First-principles data

Crystal & Symmetry & Case & Theory & Remark & Result & expt. \\
\hline
tetragonal VLaO4 & I41/amd & gadolinium dopant on a vanadium site, 1-in-6 replacement & HSE06 & - & calculated widest gap near the Fermi level 1.868 eV; calculated gap between filled and empty levels 1.370 eV; net spin moment of the cell 5 μB; largest spin moment on one atom 6.662 μB & VLaO4 (P21/c): optical gap 3.4 eV (roughly, from a Tauc plot that assumes an indirect gap, at room temperature, by diffuse reflectance, on a polycrystal) \\
Ti3PbO7 & P21/m & germanium dopant on a lead site, 1-in-4 replacement & AM05 & - & calculated widest gap near the Fermi level 1.509 eV; calculated gap between filled and empty levels 1.509 eV & - \\
MgGaScO4 & R3m & lithium dopant on a magnesium site, 1-in-4 replacement & PBEsol & doubtful: the moment doesn't fit the electron count, so bands are partly filled on this k-mesh & calculated widest gap near the Fermi level 3.253 eV; calculated gap between filled and empty levels 0.000 eV & - \\
Pb3SnS4 & Pmn21 & neutral Sn-on-Pb antisite (site 1 of 2), 32-atom cell & DD-r²SCANH & - & calculated widest gap near the Fermi level 1.346 eV; calculated gap between filled and empty levels 1.346 eV & - \\
Bi3NbO7 & C2221 & neutral Bi-on-Nb antisite, 44-atom cell & HSE06 & - & calculated widest gap near the Fermi level 2.196 eV; calculated gap between filled and empty levels 2.196 eV & - \\
LiNaCO3 & P-62m & chlorine dopant on an oxygen site (5-fold site), 1-in-18 replacement & PBEsol+D3 & doubtful & calculated widest gap near the Fermi level 1.806 eV & - \\
HgZn2SeTe2 & P1 & neutral Se vacancy (site 1 of 2), 24-atom cell & r²SCAN+D3(BJ)-ATM & - & calculated widest gap near the Fermi level 0.813 eV; calculated gap between filled and empty levels 0.813 eV & - \\
K2RbSbBr6 & R3 & chlorine dopant on a bromine site (site 2 of 2), 1-in-18 replacement & HISS & - & calculated widest gap near the Fermi level 4.205 eV; calculated gap between filled and empty levels 4.205 eV & - \\
In3AlP2Sb2 & Amm2 & neutral Al-on-In antisite (site 2 of 2), 32-atom cell & HSE06 & - & calculated widest gap near the Fermi level 0.687 eV; calculated gap between filled and empty levels 0.687 eV & - \\
VN & I41md & - & HISS & - & calculated widest gap near the Fermi level 0.561 eV; calculated gap between filled and empty levels 0.561 eV & VN (NaCl type, Fm-3m): band gap 0 eV (a metal, no gap) \\
VCaNaO4 & Cmcm & tungsten dopant on a vanadium site, 1-in-4 replacement & HSE06 & - & calculated widest gap near the Fermi level 3.949 eV; calculated gap between filled and empty levels 0.000 eV; net spin moment of the cell 1 μB; largest spin moment on one atom 0.409 μB & - \\
ZrPbK2Se4 & P2/m & neutral selenium self-interstitial, 32 atoms/cell & CAM-B3LYP & - & calculated widest gap near the Fermi level 4.182 eV; calculated gap between filled and empty levels 4.182 eV & - \\
ZnSrO2 & R-3m & nitrogen dopant on an oxygen site, 1-in-14 replacement & HSE06 & doubtful & calculated widest gap near the Fermi level 1.856 eV & ZnSrO2 (Pnma): band gap 3.95 eV (nanostructure, optical absorption edge) \\
CuRhSnSe4 & Imma & Cd substituting for Rh, 1 in 4 & HSE06 & - & calculated widest gap near the Fermi level 0.684 eV; calculated gap between filled and empty levels 0.000 eV & - \\
Ba2ZrSnO6 & P4/mmm & neutral Ba vacancy, 30-atom cell & HSE06 & - & calculated widest gap near the Fermi level 4.317 eV; calculated gap between filled and empty levels 0.000 eV; net spin moment of the cell 2 μB; largest spin moment on one atom 0.237 μB & undoped BaZr0.5Sn0.5O3 (alloy, Pm-3m): band gap 4.2 eV (UV-vis diffuse reflectance at room temperature) \\
SnCs2F6 & Fm-3m & potassium dopant on a cesium site, with 12.5% potassium & HSE06 & - & calculated widest gap near the Fermi level 8.089 eV; calculated gap between filled and empty levels 8.089 eV & - \\
Sr2ZnAsBi & P-1 & Ca substituting for Sr (3-fold site), 1 in 12 & HSE06 & - & calculated widest gap near the Fermi level 0.602 eV; calculated gap between filled and empty levels 0.602 eV & - \\
TiNa2TeO6 & R3 & nitrogen dopant on an oxygen site (site 2 of 2), 1-in-18 replacement & PBEsol & doubtful & calculated widest gap near the Fermi level 1.293 eV & - \\
ScAs3S6 & P21/m & phosphorus dopant on an arsenic site (site 1 of 3), 1-in-12 replacement & DD-r²SCANH & doubtful: the cells may differ in a second way, such as a distortion that only some of them made, so their differences needn't come from the stated change & calculated widest gap near the Fermi level 1.259 eV; calculated gap between filled and empty levels 1.259 eV & - \\
Li3SbO4 & P2/c & sulfur dopant on an oxygen site (6-fold site), with 4.17% sulfur & HSE06 & - & calculated widest gap near the Fermi level 3.825 eV; calculated gap between filled and empty levels 3.825 eV & - \\
h-InYO3 & - & - & RS-DDH & - & calculated widest gap near the Fermi level 4.312 eV; calculated gap between filled and empty levels 4.312 eV & band gap 3.8 eV (powder, diffuse reflectance edge) \\
spinel Ga2ZnO4 & - & bismuth dopant on a zinc site, 1-in-4 replacement & r²SCAN & - & calculated widest gap near the Fermi level 2.108 eV; calculated gap between filled and empty levels 0.000 eV & - \\
HfGeO4 & C2/c & Na substituting for Ge, 1 in 4 & MVS & - & calculated widest gap near the Fermi level 4.389 eV; calculated gap between filled and empty levels 0.000 eV & - \\
InAsS4 & I-4 & germanium dopant on an arsenic site, 1-in-5 replacement & HSE06 & - & calculated widest gap near the Fermi level 2.784 eV; calculated gap between filled and empty levels 0.093 eV; net spin moment of the cell 1 μB; largest spin moment on one atom 0.129 μB & - \\